First-principles data

We ran DFT-r2SCAN on Ca3CoB (calcium cobalt boride) in P4/nmm and found that its ρ is 2.38 g/cm^3, its E_hull (compound itself excluded from the hull) is 23 meV atom⁻¹, its cohesion energy is 3.60 eV per atom and its Fermi-level density of states is 0.48 per eV per atom.

We ran r²SCAN+rVV10 on Rb2TlBiS3 (rubidium thallium bismuth sulfide) in P-1 and found that its G is 9.7 GPa and its Young modulus is 24.7 GPa.

When β-SrCN2 is calculated with G0W0@r²SCAN, the calculated smallest vertical QP gap minus fundamental QP gap (G₀W₀ without e–h interaction) is 0.97 eV.

When ZrS2I2 in C2/m is calculated with rev-vdW-DF2, the ΔHf is -1.0 eV per atom.

We ran DFT-r2SCAN on GeSi2O6 in P4/mmm and found that its ρ is 1.69 g/cm^3, its E_hull (compound itself excluded from the hull) is 66 meV atom⁻¹ and its cohesion energy is 5.92 eV per atom.

When La2O2Cl in P4/nmm is calculated with r²SCAN+rVV10, the Fermi-level density of states is 0.232 per eV per atom.

We ran r²SCAN+U on Sr4Mn2O7 (strontium manganese oxide) in Amm2 (remark: the magnetic order is undecided) and found that its net magnetic moment μ is 0.6 μ_B/atom.

When CsPbBr3 (cesium lead bromide) in C2/c is calculated with HSEsol, the calculated smallest direct band-gap energy Eg,dir is 4.04 eV, the ρ is 4.86 g/cm^3 and the E_hull (compound itself excluded from the hull) is 29 meV atom⁻¹. In the lab, CsPbBr3 (orthorhombic, Pnma) shows a density of 4.86 g/cm³.

We ran r²SCAN+rVV10 on KAg2VS4 (potassium silver vanadium sulfide) in I-4 (spin-unpolarized) and found that its volume per atom is 31 Å³/atom.

We ran r²SCAN+rVV10 on Na2CdGe2S6 in Fdd2 and found that its volume per atom is 24 Å³/atom. As measured, Na2CdGe2S6 (Cc) has a volume of 23.99 Å³/atom (296 K, diffraction).

When Ag7V2O2Cl9 in Immm is calculated with r²SCAN+U+rVV10, the calculated VBM–CBM gap is 0.0 eV.

When MnTeO4 in I41md is calculated with r²SCAN+U, the ρ is 5.81 g/cm^3, the E_hull (compound itself excluded from the hull) is 69 meV atom⁻¹ and the Fermi-level density of states is 0.21 per eV per atom.

When rhombohedral AgBiSe2 in R-3m is calculated with DFT-r2SCAN, the ΔHf is -0.3 eV per atom. As measured, AgBiSe2 (P-3m1) has a formation enthalpy of -94.1 kJ/mol (298 K, EMF).

We ran DFT-r2SCAN on KCrSe (potassium chromium selenide) in P4/nmm and found that its net magnetic moment μ is 0.0 μ_B/atom.

We ran DFT-r2SCAN on BaZnF4 (barium zinc fluoride) in Cmc21 and found that its r2SCAN electronic dielectric constant is 2.41.

When Ni2CoF6 (nickel cobalt fluoride) in P42/mnm is calculated with r²SCAN+U, the maximum local moment m_max is 2.64 μ_B, the Js is 0.00 T and the FM stabilisation energy against the most favourable competing order is -17 meV per magnetic atom.